Computed values

1. monoclinic PdS2SeSi (No. 12), calculated at 300 K: r2SCAN+rVV10 cubic forces at classical thermal displacements percent of harmonic 17, four phonon percent of heat carrying phonons scattering 9, tunnelling percent of conductivity 1
2. monoclinic LiRhS4 (No. 14), calculated at 600 K: r²SCAN lattice thermal conductivity (a) 6.3 W/(m K), lattice thermal conductivity (b) 7.0 W/(m K), lattice thermal conductivity (c) 7.3 W/(m K)
3. double perovskite Ba2O6UZn: r²SCAN (remark: has imaginary modes; without LO-TO splitting) top optical phonon 743 cm-1; vs measured: highest zone-centre phonon = 762 cm⁻¹ (powder, Raman)
4. wurtz-stannite AgCd2GaSe4: HSE06+SOC undoped Seebeck coefficient (a, 900 K) -685 μV/K, undoped Seebeck coefficient (b, 900 K) -587 μV/K, undoped Seebeck coefficient (c, 900 K) -690 μV/K